Calculated properties

With r2SCAN meta-GGA, we obtain for dhcp Al [P63/mmc] (+2.25% biaxial strain in the (0001) plane) an a-axis lattice constant of 2.881 Å, a unit-cell edge length c of 9.117 Å, a calculated density of 2.734 g/cc, an average distance from each atom to its closest neighbor of 2.822 Å, a minimum first-shell coordination distance d_min of Al of 2.822 Å and a distance from Al to its farthest first-shell neighbor of 2.881 Å. Measurements on unstrained Al (fcc, Fm-3m) find a density of 2.7 g/cm³.
With r2SCAN meta-GGA, we obtain for Sc2Ni6B [Fm-3m] an a-axis lattice constant of 7.510 Å, a calculated density of 7.101 g/cc and an average distance from each atom to its closest neighbor of 2.117 Å.
With HSE06 hybrid DFT, we obtain for ordered Cs1.5K0.5AgP [Pm, No. 6] an a-axis lattice constant of 6.651 Å, a unit-cell parameter b of 6.308 Å, a unit-cell edge length c of 6.796 Å, a calculated density of 4.347 g/cc, an average distance from each atom to its closest neighbor of 3.026 Å and an interaxial angle β in the conventional cell of 106.6 degrees.
With DFT (PBEsol), we obtain for Ni2Cu [P-3m1] (+1.5% biaxial strain in the (0001) plane) an a-axis lattice constant of 2.502 Å, a unit-cell edge length c of 6.015 Å, a calculated density of 9.213 g/cc, an average distance from each atom to its closest neighbor of 2.452 Å, a minimum first-shell coordination distance d_min of Ni of 2.433 Å and a distance from Ni to its farthest first-shell neighbor of 2.502 Å.
Calculations on NbHfS3Te [P3m1, No. 156] with r2SCAN+rVV10 yield an a-axis lattice constant of 3.571 Å, a unit-cell edge length c of 12.29 Å, a calculated density of 6.059 g/cc, an average distance from each atom to its closest neighbor of 2.564 Å, a minimum first-shell coordination distance d_min of Hf of 2.487 Å and a distance from Hf to its farthest first-shell neighbor of 2.487 Å.
With HSE06 hybrid DFT, we obtain for Ba2Al2O5 [P4/mmm] (at 5 GPa) an a-axis lattice constant of 3.788 Å, a unit-cell edge length c of 8.028 Å, a calculated density of 5.892 g/cc, an average distance from each atom to its closest neighbor of 2.046 Å, a minimum first-shell coordination distance d_min of Ba of 2.670 Å and a distance from Ba to its farthest first-shell neighbor of 2.851 Å.
With r2SCAN meta-GGA, we obtain for ordered InP0.8Sb0.2 [I-4m2, No. 119] (uniaxially strained by +0.75% along [001]) an a-axis lattice constant of 4.259 Å, a unit-cell edge length c of 30.34 Å, a calculated density of 4.946 g/cc, an average distance from each atom to its closest neighbor of 2.597 Å, a minimum first-shell coordination distance d_min of Sb of 2.772 Å and a distance from Sb to its farthest first-shell neighbor of 2.772 Å.
With r2SCAN meta-GGA, we obtain for InCuIrTi [F-43m, No. 216] (under biaxial strain of -1.6% in the (111) plane) an a-axis lattice constant of 6.264 Å, a calculated density of 11.32 g/cc, an average distance from each atom to its closest neighbor of 2.679 Å, a minimum first-shell coordination distance d_min of Cu of 2.683 Å, a distance from Cu to its farthest first-shell neighbor of 2.798 Å and a strain perpendicular to the (111) plane of 1.978 %.
With DFT (PBEsol), we obtain for AuUSb2 [P4/nmm, No. 129] (under biaxial strain of +3% in the (001) plane) an a-axis lattice constant of 4.477 Å, a unit-cell edge length c of 9.364 Å, a calculated density of 12.01 g/cc, an average distance from each atom to its closest neighbor of 3.041 Å, a minimum first-shell coordination distance d_min of U of 3.199 Å and a distance from U to its farthest first-shell neighbor of 3.264 Å. As measured, unstrained AuUSb2 (P4/nmm) has a = 4.375, c = 9.831 Å.
Calculations on Pt2CoFe3 [P2/m, No. 10] (under biaxial strain of -3.6% in the (010) plane) with DFT (PBEsol) yield an a-axis lattice constant of 4.236 Å, a unit-cell parameter b of 2.820 Å, a unit-cell edge length c of 6.168 Å, a calculated density of 14.00 g/cc, an average distance from each atom to its closest neighbor of 2.428 Å and a minimum first-shell coordination distance d_min of Pt of 2.545 Å.
Calculations on SnCe3La3Mg [P-4m2, No. 115] (under biaxial strain of +3% in the (110) plane) with DFT (PBEsol) yield an a-axis lattice constant of 4.903 Å, a unit-cell edge length c of 9.874 Å, a calculated density of 6.864 g/cc, an average distance from each atom to its closest neighbor of 3.389 Å, a minimum first-shell coordination distance d_min of Ce of 3.389 Å and a distance from Ce to its farthest first-shell neighbor of 3.543 Å.
Calculations on Bi2SrO4 [C2/m, No. 12] (under biaxial strain of -2% in the (100) plane) with HSE06+D3 yield an a-axis lattice constant of 19.80 Å, a unit-cell parameter b of 4.227 Å, a unit-cell edge length c of 6.140 Å, a calculated density of 7.397 g/cc, an average distance from each atom to its closest neighbor of 2.120 Å and a minimum first-shell coordination distance d_min of Bi of 2.005 Å. Experimentally, Bi2SrO4 (C2/m) has a = 19.301, b = 4.356, c = 6.105 Å (X-ray powder diffraction, on the paper's own axes). Experimentally, unstrained Bi2SrO4 (C2/m) has a density of 7.392 g/cm³ (from XRD lattice parameters).
With r2SCAN meta-GGA, we obtain for GaB5N3P3 [Cm, No. 8] an a-axis lattice constant of 11.41 Å, a unit-cell parameter b of 2.825 Å, a unit-cell edge length c of 7.531 Å, a calculated density of 3.621 g/cc, an average distance from each atom to its closest neighbor of 1.699 Å and an interaxial angle β in the conventional cell of 102.2 degrees.
With DFT (PBEsol), we obtain for B2 cobalt monosilicide (uniaxially strained by -1% along [111]) an a-axis lattice constant of 2.750 Å, a calculated density of 6.947 g/cc, an average distance from each atom to its closest neighbor of 2.360 Å, a minimum first-shell coordination distance d_min of Co of 2.360 Å, a distance from Co to its farthest first-shell neighbor of 2.389 Å and a strain averaged over the two transverse directions of 0.355 %. Experiment gives unstrained CoSi (P213) a density of 6.56 g/cm³ (300 K).
With r2SCAN meta-GGA, we obtain for VAg5 [P2/m] an a-axis lattice constant of 4.158 Å, a unit-cell parameter b of 4.068 Å, a unit-cell edge length c of 6.447 Å, a calculated density of 9.495 g/cc, an average distance from each atom to its closest neighbor of 2.868 Å and an interaxial angle β in the conventional cell of 108.8 degrees.
With rev-vdW-DF2, we obtain for SnSc2Te4 [I-4m2] an a-axis lattice constant of 6.014 Å, a unit-cell edge length c of 11.93 Å, a calculated density of 5.537 g/cc, an average distance from each atom to its closest neighbor of 2.906 Å and a smallest separation between any tin atom and another atom of 3.007 Å.
With r2SCAN meta-GGA, we obtain for Rh2ScYTe2 [P-4m2, No. 115] an a-axis lattice constant of 4.524 Å, a unit-cell edge length c of 6.400 Å, a calculated density of 7.542 g/cc and an average distance from each atom to its closest neighbor of 2.756 Å.
With DFT (PBEsol), we obtain for AgPtO2 [P2/m, No. 10] an a-axis lattice constant of 6.183 Å, a unit-cell parameter b of 3.093 Å, a unit-cell edge length c of 6.327 Å, a calculated density of 10.41 g/cc, an average distance from each atom to its closest neighbor of 2.048 Å and an interaxial angle β in the conventional cell of 118.0 degrees.
With r2SCAN meta-GGA, we obtain for CoPd2NiSi4 [Pm] (-3% biaxial strain in the (001) plane) an a-axis lattice constant of 7.744 Å, a unit-cell parameter b of 3.225 Å, a unit-cell edge length c of 8.211 Å, a calculated density of 7.198 g/cc, an average distance from each atom to its closest neighbor of 2.306 Å and a minimum first-shell coordination distance d_min of Ni of 2.293 Å.
Calculations on CuAsN2 [Fdd2, No. 43] (I-4 atomic arrangement) with r2SCAN meta-GGA yield an a-axis lattice constant of 6.512 Å, a unit-cell parameter b of 6.512 Å, a unit-cell edge length c of 8.413 Å, a calculated density of 6.199 g/cc and an average distance from each atom to its closest neighbor of 1.882 Å.
Calculations on Sn4Rh [P3121, No. 152] (under 1 GPa pressure) with r2SCAN meta-GGA yield an a-axis lattice constant of 6.805 Å, a unit-cell edge length c of 8.624 Å, a calculated density of 8.322 g/cc, an average distance from each atom to its closest neighbor of 2.754 Å, a minimum first-shell coordination distance d_min of Rh of 2.721 Å and a distance from Rh to its farthest first-shell neighbor of 2.846 Å. Experiment gives Sn4Rh (P3121) at ambient pressure a = 6.774, c = 8.614 Å (single crystal, single-crystal X-ray diffraction).
Calculations on W2TiMoS8 [P3m1] (-0.8% biaxial strain in the (0001) plane) with r2SCAN+rVV10 yield an a-axis lattice constant of 3.183 Å, a unit-cell edge length c of 24.78 Å, a calculated density of 5.865 g/cc, an average distance from each atom to its closest neighbor of 2.405 Å, a minimum first-shell coordination distance d_min of W of 2.410 Å and a distance from W to its farthest first-shell neighbor of 2.410 Å.
With r2SCAN meta-GGA, we obtain for LaCoO3 [R-3c] (+0.5% biaxial strain in the (0001) plane) an a-axis lattice constant of 5.455 Å, a unit-cell edge length c of 12.91 Å, a calculated density of 7.360 g/cc, an average distance from each atom to its closest neighbor of 2.029 Å, a minimum first-shell coordination distance d_min of Co of 1.934 Å and a distance from Co to its farthest first-shell neighbor of 1.934 Å. In the lab, unstrained LaCoO3 (R-3c) shows a = 5.438, c = 13.118 Å (powder XRD). In the lab, unstrained LaCoO3 (perovskite, R-3c) shows a density of 7.3 g/cm³ (from unit-cell volume).
With r2SCAN meta-GGA, we obtain for ordered Ta0.1Nb0.9 [P4/mmm, No. 123] (under biaxial strain of -1% in the (001) plane) an a-axis lattice constant of 3.267 Å, a unit-cell edge length c of 16.71 Å, a calculated density of 9.471 g/cc, an average distance from each atom to its closest neighbor of 2.848 Å, a minimum first-shell coordination distance d_min of Nb of 2.844 Å and a distance from Nb to its farthest first-shell neighbor of 2.860 Å.